DFT results

## AgP2 (P21/c)
PBE results
calculated lowest direct bandgap: 0.657 eV

## CuPt-ordered InP0.5As0.5, (11-20) surface, d_slab = 8.6 Å
HSEsol results
calculated lowest direct bandgap: 1.596 eV

## rhombohedral PbBrI (R3m), two-dimensional (2D) nanosheet, layer count 2
HSE06@PBE results
calculated lowest direct bandgap: 3.329 eV

## monoclinic Zn3STe2 (Cm)
HSE06@PBE results
calculated lowest direct bandgap: 1.370 eV

## ReVS3Te (Pmn21), sheet, 1 layer
PBE+rVV10L results
calculated lowest direct bandgap: 1.040 eV

## matlockite (PbFCl) (P4/nmm), (100) surface, 10.2 Å film
PBE results
calculated lowest direct bandgap: 3.437 eV
measured: bulk PbFCl (P4/nmm): band gap = 5.2 eV (single crystal, reflection spectroscopy)

## In2SeS (Pmn21), (100) surface, 4.1 Å film
PBE results
calculated lowest direct bandgap: 1.337 eV

## quartz (SiO2) (P3221), (10-10) surface, d_slab = 7.1 Å
HSE06 results
remark: doubtful: the cell's symmetry or starting geometry may have kept it from a lower structure
calculated lowest direct bandgap: 3.779 eV
measured: bulk SiO2 (P42/mnm): optical gap = 8.75 eV (single crystal, 290 K, optical absorption threshold)